Computed values

1. VCsF<sub>4</sub> (space group P-62m): DFT-PBE (remark: doubtful: it includes the strain energy of another functional's geometry) ΔH<sub>f</sub> -3.15 eV/atom
2. ordered In<sub>0.5</sub>Ga<sub>0.5</sub>Se (space group I4/mcm): DFT-PBEsol ΔH<sub>f</sub> -0.47 eV/atom
3. Ni3Sn-type lanthanum trialuminide: DFT-PBEsol ΔH<sub>f</sub> -0.45 eV/atom; vs observed: formation enthalpy = -176 kJ/mol (powder, direct calorimetry)
4. Sn<sub>3</sub>Mg<sub>4</sub>SiN<sub>8</sub> (space group R3m): PET-OMAD-S (machine-learned potential) ΔH<sub>f</sub> -0.48 eV/atom
5. NbTaZr<sub>4</sub>HfN<sub>7</sub> (space group Cm): TPSS (remark: doubtful: it includes the strain energy of another functional's geometry) ΔH<sub>f</sub> -1.61 eV/atom
6. stolzite (lead tungsten oxide): DFT-PBEsol ΔH<sub>f</sub> -1.95 eV/atom; vs observed: formation enthalpy = -1122 kJ/mol (298 K)
7. CuAgCo (space group I4mm): MACE-MPA-0 (machine-learned potential) ΔH<sub>f</sub> 0.28 eV/atom
8. NiTiGeSi (space group Pmn2<sub>1</sub>): DFT-PBE ΔH<sub>f</sub> -0.40 eV/atom
9. In<sub>3</sub>P<sub>2</sub>As (space group P3m1): DFT-PBE (remark: doubtful: it includes the strain energy of another functional's geometry) ΔH<sub>f</sub> -0.23 eV/atom
10. Bi<sub>5</sub>Sb<sub>3</sub>S<sub>6</sub>Se<sub>6</sub>, two-dimensional crystal: DFT (LDA) (remark: doubtful: it includes the strain energy of another functional's geometry) ΔH<sub>f</sub> -0.31 eV/atom
11. AlIn<sub>2</sub>PAs<sub>2</sub> (space group Pm): PET-MAD-S 1.6 (machine-learned potential) ΔH<sub>f</sub> -0.44 eV/atom
12. NbSn2S4Se2 (space group Cm), sheet, 1 layer: DFT (LDA) (remark: doubtful: it includes the strain energy of another functional's geometry) ΔH<sub>f</sub> -0.60 eV/atom
13. ZrLi<sub>2</sub>SiO<sub>5</sub> (space group P4/nmm): DFT-PBEsol ΔH<sub>f</sub> -2.88 eV/atom
14. SnZr<sub>3</sub>O<sub>8</sub> (space group I-42m): DFT-PBE ΔH<sub>f</sub> -2.91 eV/atom
15. LaRu3SiGe (space group P63/mmc): PET-OMAD-S (machine-learned potential) ΔH<sub>f</sub> -0.52 eV/atom
16. K2PdAs2 (space group Cmcm): DFT-PBE ΔH<sub>f</sub> -0.52 eV/atom